{"compound": "orthorhombic Ga2PdY", "space_group": "Cmmm", "method": "PBE", "cell volume per atom [Å³ per atom]": 20}
{"compound": "trigonal Al2As3Ga", "space_group": "P3m1", "method": "PBE", "directional harmonic mean hole mass ⟨1/m_h*⟩⁻¹ [mₑ]": 0.182}
{"compound": "orthorhombic GeSi5W3", "space_group": "Fmm2", "system": "at 12 gigapascals", "method": "r2SCAN", "calculated energy band gap [eV]": 0.0}
{"compound": "Sb2Ba2CuO6", "space_group": "I4/mmm", "method": "PBE", "cell volume per atom [Å³ per atom]": 17}
{"compound": "cubic PbTiO3", "space_group": "Pm-3m", "method": "HSE06", "calculated smallest valence-to-conduction band gap at the same k-point [eV]": 2.719}
{"compound": "CuBiTe2", "space_group": "R3m", "method": "LDA", "calculated energy band gap [eV]": 0.0}
{"compound": "Zn3S2Te", "space_group": "I-4m2", "system": "-1.5% biaxial strain in the (001) plane", "method": "Stillinger-Weber (force field)", "lowest optical-branch frequency at the BZ center (negative for an imaginary mode) [cm-1]": 90.87}
{"compound": "orthorhombic nickel monosilicide (NiSi)", "space_group": "Pmmn", "system": "uniaxial strain ε = -2.4% along [010]", "experiment": "unstrained NiSi (Pnma): volume 12.15 Å³/atom (diffraction)", "method": "MACE-MPA-0 (machine-learned potential)", "remark": "doubtful: it relaxed to a cell whose proportions differ from the given one's by over 8%", "cell volume per atom [Å³ per atom]": 11}
{"compound": "cubic tungsten disulfide (WS2)", "space_group": "Pa-3", "experiment": "WS2 (P63/mmc): formation enthalpy -259.41 kJ/mol, or -0.89619 eV/atom (298 K)", "method": "r2SCAN", "remark": "doubtful: it includes the strain energy of another functional's geometry", "E_f [eV/atom]": -0.2}
{"compound": "ferroelectric orthorhombic hafnia", "system": "uniaxial strain ε = +2.4% along [100]", "experiment": "HfO2 (phase not stated): band gap 5.6 eV (approximate, gate dielectric)", "method": "PBEsol", "calculated energy band gap [eV]": 4.4}
{"compound": "trigonal GeMg2Se3", "space_group": "P-3m1", "method": "RPBE", "lowest optical-branch frequency at the BZ center (negative for an imaginary mode) [cm-1]": 39.28}
{"compound": "willemite-II silicon nitride", "experiment": "Si3N4 (P63): formation enthalpy -828 kJ/mol (powder, 298.15 K, fluorine combustion calorimetry)", "method": "PBEsol", "E_f [eV/atom]": -1.1}
{"compound": "CsMgF3", "space_group": "Pm-3m", "method": "PBE", "calculated smallest valence-to-conduction band gap at the same k-point [eV]": 7.069}
{"compound": "tetragonal Co4Fe5Mn", "space_group": "P4/mmm", "method": "PBE", "cell volume per atom [Å³ per atom]": 11}
{"compound": "cubic IO6Pb2Rb", "space_group": "Fm-3m", "method": "PBE", "CBM effective mass [mₑ]": 0.40}
{"compound": "monoclinic As2In4PSb", "space_group": "Cm", "system": "under biaxial strain of -2.25% in the (001) plane, other dimensions fixed", "method": "PBEsol", "E_strain [meV/atom]": 13.50, "mean biaxial stress (tension positive) [GPa]": -3.179}